Computed values

compound	symmetry	system	observed	method	cell volume per atom [Å3/atom]
TiSiC2	P3m1	-	-	DFT-PBE	11.8
GeSi5C6	P3m1	-	-	GFN1-xTB (tight binding)	11.4
Pt5NiGe2Si2	Cm	-3% biaxial strain in the (001) plane	-	DFT (LDA)	14.2
orthorhombic BaTiO3	-	-	volume = 12.87 Å³/atom (diffraction)	PET-MAD-S 1.6 (machine-learned potential)	13.0
ordered Hf0.25Zr0.5Ti0.25O2	C222	-2% uniaxial strain along [100]	-	DFT-PBEsol	13.4
InB2N3	Fmm2	-	-	rev-vdW-DF2	11.0
Re3CuZn4	Im-3m	-	-	DFT-PBE	14.0
SnSi2	P3m1	-	-	MACE-MPA-0 (machine-learned potential)	25.1
ordered Mg0.5Zn0.5O	P-4m2	-0.75% biaxial strain in the (001) plane	-	PET-OMat-S (machine-learned potential)	12.3
rhombohedral Sb	-	+2% uniaxial strain along [11-20]	unstrained Sb (R-3m): volume = 30.14 Å³/atom (diffraction)	DFT-PBE	31.8
willemite-II Si3N4	-	-	Si3N4 (P63/m): volume = 10.39 Å³/atom (150 K, diffraction)	PET-OMat-S+D3(BJ) (machine-learned potential)	9.6
Pb2CdSSe2	Immm	-	-	AM05	26.2
BaCu2O2	I41/amd	-	volume = 16.48 Å³/atom (diffraction)	CHGNet 0.3.0 (machine-learned potential)	16.9
rock salt CsF	Fm-3m	at 2 GPa	CsF (Fm-3m) at ambient pressure: volume = 27.11 Å³/atom (diffraction)	DFT-r2SCAN	25.5
Fe3C	Pnma	-0.75% biaxial strain in the (100) plane	unstrained Fe3C (Pnma): volume = 9.66 Å³/atom (20 K, diffraction)	MACE-MPA-0 (machine-learned potential)	9.4
In2GaAlAs4	Cm	-	-	DFT-r2SCAN	25.5
YSc2AlN4	R3m	-	-	SevenNet-l3i5 (machine-learned potential)	11.5
HfFeSe	F-43m	-	-	DFT-PBE	16.3
Al5P4As	I-4	-	-	GFN1-xTB (tight binding)	21.4
ordered Ge0.75Sn0.25	P3m1	-	-	PET-OMAD-S (machine-learned potential)	25.7
ordered Sc0.25In0.25Al0.5N	Pm	-	-	DFT-PBE	12.8
cubic CdSe	F-43m	+1% uniaxial strain along [110]	unstrained CdSe (P63mc): volume = 28.05 Å³/atom (diffraction)	DFT-PBE	30.0
LaLuAl2O6	R32	-1.2% biaxial strain in the (0001) plane	-	DFT-r2SCAN	10.3
Ga4P3As	Amm2	-	-	SevenNet-l3i5 (machine-learned potential)	21.4
CdCl2-type NiCl2	R-3m	-3% biaxial strain in the (0001) plane	unstrained NiCl2 (R-3m): volume = 20.31 Å³/atom (diffraction)	MACE-MPA-0+D3(BJ) (machine-learned potential)	19.8
NiCrP	P-62m	-	-	DFT-PBEsol	11.3
ThTi2O6	C2/c	+1% uniaxial strain along [010]	unstrained ThTi2O6 (C2/c): volume = 12.07 Å³/atom (diffraction)	DFT-r2SCAN	12.2
Sc3NO3	R-3m	-	-	DFT-PBEsol	12.3
CsZn2Al2	I4/mmm	-	-	DFT (LDA)	23.2
CaZnF4	I41/a	-	volume = 13.00 Å³/atom (diffraction)	PET-OMat-S (machine-learned potential)	13.4
MgZn2O3	P3m1	P3m1 order with 17% unlike pairs	-	DFT-PBEsol	11.9
TiNbSi4	Pmma	-1.5% biaxial strain in the (001) plane	-	DFT-r2SCAN	14.3